DFT results

ZnNa4As2 in R-3m, no. 166 | HSE06 | computed least direct gap: 1.38 eV
In2HgTe2 in R-3m, no. 166 | r²SCAN+rVV10 | volume: 36.9 Å³ per atom
Co3MnSc2 in R-3m, no. 166 | PBE | density: 6.46 g/cm³ | energy above competing phases: -18 meV/atom | cohesive energy: 4.85 eV/atom | states at Fermi level: 1.02 per eV per atom
MnK2I6 in P21/c, no. 14 | HSE06 | band gap by HSE06: 0.15 eV
Ag5H2F12 in C2/m, no. 12 | r2SCAN | density: 5.20 g/cm³ | energy above competing phases: 46 meV/atom | cohesive energy: 2.91 eV/atom
anti-Ruddlesden-Popper Bi2Ba4O | HSE06 | computed least direct gap: 1.08 eV | density: 6.24 g/cm³ | energy above competing phases: 6 meV/atom
CrAsO4 in I41md, no. 109, element: Li | r²SCAN+rVV10 | mean binding energy of Li in the voids: 2.05 eV per atom | mean voltage on filling with Li: 2.05 V | swelling on filling with Li: 48.4 % | Li atoms taken up per formula unit: 2 | energy above rivals once filled with Li: 246 meV per atom
LiSc2NbC2 in P63/mmc, compare: elements | RPBE | volume in RPBE: 16.59 Å³ per atom | formation energy in RPBE: -0.439 eV per atom
FeCN2 in R-3m, no. 166 | PBE | net moment: 0.00 μB per atom
PdGeF8 in C2, no. 5, gap: HSE06, wavelength: 589, thickness: 500 | r²SCAN with independent particles and HSE06's gap, at long wavelengths | long-wave refractive index by independent particles: 1.72 | long-wave birefringence by independent particles: 0.043
KIO4 in I41/a | r2SCAN | computed band gap: 3.14 eV
Si in C2/c, no. 15 | PBE | volume: 17.9 Å³ per atom [experiment: Si (Fd-3m): volume 20.02 Å³/atom (298 K, diffraction)]
Co2KS2 in I4/mmm, no. 139 | PBE | density: 4.13 g/cm³ | energy above competing phases: 4 meV/atom | cohesive energy: 4.03 eV/atom | states at Fermi level: 0.79 per eV per atom
ScNaK2As2 in Ibam, no. 72 | HSEsol | computed least direct gap: 2.03 eV | density: 2.85 g/cm³ | energy above competing phases: -39 meV/atom
FeCl3 in Imm2, no. 44 | r²SCAN+U | energy of formation: -0.97 eV per atom [experiment: FeCl3 (R-3): formation enthalpy -399 kJ/mol (298 K)]
TiGa3 in P63/mmc | r2SCAN | energy of formation: -0.29 eV per atom